| Compound | Symmetry | Case | experiment | Theory | Remark | Result |
|---|---|---|---|---|---|---|
| Sc-Pt-Zn compound Sc₂Pt₅Zn | Pbam | (1 0 0) facet, 8.3 Å thin film | - | HSEsol | doubtful: it includes the strain energy of another functional's geometry | surface energy 2.3 J/m2 |
| Fe-Co-Pt compound Fe₆Co₂Pt | Immm | - | - | HSE06 hybrid DFT | doubtful: it includes the strain energy of another functional's geometry | formation energy -0.3 eV/atom |
| Ca-Pt-Zn-Ga compound Ca₂Pt₄Zn₃Ga | P4̄m2 | neutral vacant Pt site (VPt) (site 2 of 3), 30-atom supercell | - | DFT (PBEsol) | - | density of states within about 0.4 eV of the Fermi level 0.354 states/eV per atom |
| scheelite-type zirconium germanate | - | - | - | HSE06 hybrid DFT | - | computed widest gap near the Fermi level 5.801 eV; computed gap between filled and empty levels 5.801 eV |
| IrAuSn4 | P4/mmm | (101) surface, 11.3 Å film | - | DFT (PBEsol) | - | work function 4.2 eV |
| YSi3 | I4/mmm | Gd substituting for Y (site 1 of 2), 1 in 8 | - | DFT (PBEsol) | - | density of states within about 0.4 eV of the Fermi level 0.380 states/eV per atom; spin polarisation near the Fermi level -3.58 %; net spin moment of the cell 6.689 μB; largest spin moment on one atom 6.864 μB |
| BiF₃ (bismuth trifluoride) | Pnma | (1 0 0) facet, 6.5 Å thin film | - | HSE06 hybrid DFT | - | computed smallest direct gap 6.278 eV |
| Sr-Zn compound SrZn₅ | P6/mmm | K dopant on a Sr site (KSr), 1 of 6 replaced | - | PET-OMat-S (machine-learned potential) | - | substitution energy 1.4 eV |
| Ru-Cu-Al compound Ru₂CuAl₃ | P4/nmm | (1 0 0) facet, 4.2 Å thin film | - | r²SCAN+SOC | - | surface energy 2.1 J/m2 |
| 2H-silicon carbide | - | S dopant on a C site (SC), 1 of 18 replaced | - | TPSS | - | reflectance at 589 nm 11.27 %; refractive index at 589 nm 2.001; extinction coefficient at 589 nm 0.119; extinction coefficient at 193 nm 2.353 |
| Ca2Cu3Zn | P63/mmc | (10-10) surface, 4.6 Å film | - | HSE06 hybrid DFT | - | density of states within about 0.2 eV of the Fermi level 0.461 states/eV per atom |
| YPdZnGe2 | I-4m2 | Al substituting for Ge, 1 in 10 | - | HSE06 hybrid DFT | - | substitution energy -0.2 eV |
| Ni-Fe compound Ni₃Fe | P6₃/mmc | - | Ni3Fe (Pm-3m): volume 11.14 Å³/atom (diffraction) | r²SCAN+rVV10 | - | volume 11 Å³/atom |
| Mn-Fe compound MnFe₇ | Cmmm | - | - | DFT (PBEsol) | without LO-TO splitting | highest zone-center phonon 337 cm-1 |
| iridium boride IrB₃ | P6̄m2 | (112̄0) facet, 7.3 Å thin film | - | r²SCAN+D3(BJ)+SOC | - | computed band gap 0.0 eV |
| FeCoZn | I4mm | (110) surface, 10.1 Å film | - | HISS | doubtful: it includes the strain energy of another functional's geometry | surface energy 1.7 J/m2 |
| Mg₃V₂O₈ (magnesium orthovanadate) | R3̄m | - | - | HISS | - | shear modulus (Hill average) 74.05 GPa; Young's modulus (Hill average) 186.6 GPa; elastic constant C11 216.2 GPa; elastic constant C12 70.06 GPa; elastic constant C13 85.90 GPa; elastic constant C33 257.7 GPa |
| sodium lithium rhodium hydride Na₂LiRhH₆ | Fm3̄m | (1 1 0) facet, 10.2 Å thin film | - | r2SCAN meta-GGA | - | ionization potential 5.7 eV |
| Mo2 S3 Se3 Ti1 | Cm | Bi dopant on a S site (BiS) (next to 1 Mo and 2 Ti), 1 of 9 replaced | - | r²SCAN+D3(BJ) | - | substitution energy 2.3 eV |
| scandium indium aluminum nitride ScInAlN₃ | P3m1 | neutral vacant N site (VN) (next to 3 In and 1 Sc), 48-atom supercell | - | DFT (PBEsol) | doubtful: the moment doesn't fit the electron count, so bands are partly filled on this k-mesh | computed widest gap near the Fermi level 1.060 eV; computed gap between filled and empty levels 0.000 eV |
| Sn5S8Se2 | P-3m1 | Br substituting for S (site 3 of 4), 1 in 24 | - | HSE06+D3(BJ) | doubtful: it includes the strain energy of another functional's geometry | substitution energy 0.4 eV |
| La-Ir-Pd-Sn compound La₃IrPd₂Sn₃ | P6̄2m | neutral native Sn interstitial (Snᵢ), 27-atom supercell | - | r2SCAN meta-GGA | - | density of states within about 0.4 eV of the Fermi level 0.328 states/eV per atom |
| Nb-Co-In compound Nb₂Co₂In | P4/mbm | (1 0 0) facet, 3.5 Å thin film | - | DFT-LDA | - | magnetic moment 0.1 μB/atom |
| Ca-Pd-Bi compound CaPd₃Bi | Imma | neutral Bi on the Ca site (BiCa), 30-atom simulation cell, with respect to the elemental phases | - | PET-OMat-S (machine-learned potential) | - | formation energy 1.6 eV |
| MoRh5Ga4 | P4/mmm | (101) surface, 11.3 Å film | - | DFT (PBEsol) | - | work function 4.1 eV |
| Cu2 Hg1 Se2 Si1 Te2(1 1 0) slab | Fmm2 | 14.8 Å thin film | - | DFT-LDA | - | work function 5.3 eV |
| La-Rh-Cu compound LaRh₂Cu₄ | I4/mmm | neutral vacant La site (VLa), 28-atom simulation cell, with respect to the elemental phases | - | DFT (PBEsol) | - | formation energy 3.6 eV |
| In8P3As2Sb3 | Cm | S substituting for P (site 1 of 3), 1 in 9 | - | r²SCAN+D4 | - | computed gap between filled and empty levels 0.000 eV |
| Cu-Al compound Cu₇Al | R3̄m | (112̄0) facet, 3.9 Å thin film | - | DFT (PBEsol) | - | density of states within about 0.2 eV of the Fermi level 0.359 states/eV per atom |
| SrTiSi2O7 | Cmcm | Sb substituting for Si, 1 in 8 | - | r2SCAN meta-GGA | doubtful | computed widest gap near the Fermi level 1.536 eV |
| Zr-Cu-Zn compound ZrCu₂Zn | Fm3̄m | neutral Zr on the Zn site (ZrZn), 32-atom simulation cell, with respect to the elemental phases | - | HSE06 hybrid DFT | doubtful: it includes the strain energy of another functional's geometry | formation energy 2.2 eV |
| In1 Mg2 N4 Sb1 | Pmn2₁ | - | - | HSE06 hybrid DFT | - | computed widest gap near the Fermi level 2.265 eV; computed gap between filled and empty levels 2.265 eV |